DFT results

YAg2 (I4/mmm, tetragonal), geometry: r2SCAN
functional: RPA
binding energy per atom relative to free atoms: 3.58 eV atom⁻¹

LaAuSb2 (P4/nmm)
functional: optB86b-vdW
formation energy per atom: -0.79 eV atom⁻¹

Ti2GeC MAX phase (P63/mmc, hexagonal)
functional: DFT-LDA
V/N: 12.7 A^3/atom

hexagonal lanthanum oxysulfide (P-3m1, trigonal)
functional: HSE06+D3
calculated E_gap: 4.16 eV

Cd4P2I3 (Pbca)
functional: PBE+D3
lattice parameter along the a axis: 12.581 Å
lattice constant b: 12.918 Å
lattice parameter c: 12.665 Å
experiment: a = 12.654, b = 12.89, c = 12.725 Å (diffraction, on the paper's own axes)

Cr2GaC (P63/mmc)
functional: GGA-PBEsol
bulk modulus: 193 GPa
experiment: bulk modulus = 188 GPa (MAX phase)

M'-YTaO4 (P2/c)
functional: HSE06 hybrid DFT
V/N: 12.2 A^3/atom
experiment: volume = 12.21 Å³/atom (diffraction)

P-phase sodium niobium oxide
functional: r2SCAN+rVV10
V/N: 11.7 A^3/atom
experiment: volume = 11.92 Å³/atom (diffraction)

beryllium aluminum oxide (BeAl2O4) (Pnma, orthorhombic)
functional: GGA-PBEsol
clamped-ion dielectric permittivity ε(∞): 3.20

zinc blende mercuric selenide
functional: PBE0
G_iso: 16.3 GPa
Young's modulus of a randomly oriented polycrystal: 44.3 GPa
aggregate Poisson's ratio: 0.356
C11: 63.2 GPa
C12: 45.2 GPa
C13: 45.2 GPa
experiment: shear modulus = 14.8 GPa (isotropic average of measured elastic constants), Poisson's ratio = 0.361 (isotropic average of measured elastic constants), C11 = 59.5 GPa (300 K, 10 MHz ultrasonic pulse-echo), C12 = 51.9 GPa

hexagonal close-packed rhenium
functional: r2SCAN+D4
longitudinal sound speed cl: 5.51 km s⁻¹
shear sound velocity: 2.94 km s⁻¹
Debye temperature: 399 K
experiment: longitudinal speed of sound = 5.36 km/s (298 K), transverse speed of sound = 2930 m/s (hcp), Debye temperature = 415 K (calorimetric, low-temperature specific heat)

AlVTe2O8 (P21/c, monoclinic)
functional: r2SCANh
lattice parameter along the a axis: 8.008 Å
lattice constant b: 4.813 Å
lattice parameter c: 17.627 Å
angle β between lattice vectors a and c: 112.78 deg
experiment: a = 7.935 Å (298 K, X-ray diffraction, on the paper's own axes)

rock salt europium(II) telluride
functional: GGA-PBEsol
formation energy per atom: -1.70 eV atom⁻¹
experiment: formation enthalpy = -389.9 kJ/mol (rock-salt, 298 K)

beta-pyrochlore CsOs2O6
functional: RPBE
Os spin moment: 0.00 μ_B

type-I clathrate K4Si23
functional: PBE0
lattice parameter along the a axis: 10.273 Å
experiment: a = 10.275 Å (clathrate I)

VOCl (Pmmn)
functional: r2SCAN0
calculated lowest direct bandgap: 4.46 eV
experiment: band gap = 2.1 eV